First-principles data

GaAl2N3 (space group P3m1), -1% biaxial strain in the (0001) plane; DD-r2SCANH; theoretical minimum direct band gap: 5.113 eV; vs experiment: GaAl2N3 (alloy, P63mc): band gap = 4.87 eV (film, optical transmittance and reflectance)
TiNbVW (space group F-43m), (001) in-plane biaxial strain of +0.75%; hybrid DFT (HSE06); volume per atom: 15.8 Å3/atom
InGaAlP3 (space group Cc); hybrid DFT (HSE06); theoretical energy gap: 2.32 eV
MoCuAl4 (space group R-3m); DFT (r2SCAN); out-of-plane (c-axis) ρλ product: 15.51 10⁻¹⁶ Ω m²
Sr2Ca4TeSe5 (space group C2), shear strain of +1.12% between the [100] and [010] directions; SevenNet-l3i5+D3(BJ) (machine-learned potential) (remark: without LO-TO splitting); maximum zone-center phonon frequency (no LO-TO splitting): 225 1/cm
Zr2SnPtS8 (space group P3m1); rVV10; theoretical minimum direct band gap: 1.157 eV
pyrochlore Sc2Si2O7 (space group Fd-3m), at 8 GPa; AM05 (remark: without LO-TO splitting); maximum zone-center phonon frequency (no LO-TO splitting): 894 1/cm
RbAgAu2Se2 (space group C2/m); HLE16; theoretical minimum direct band gap: 3.334 eV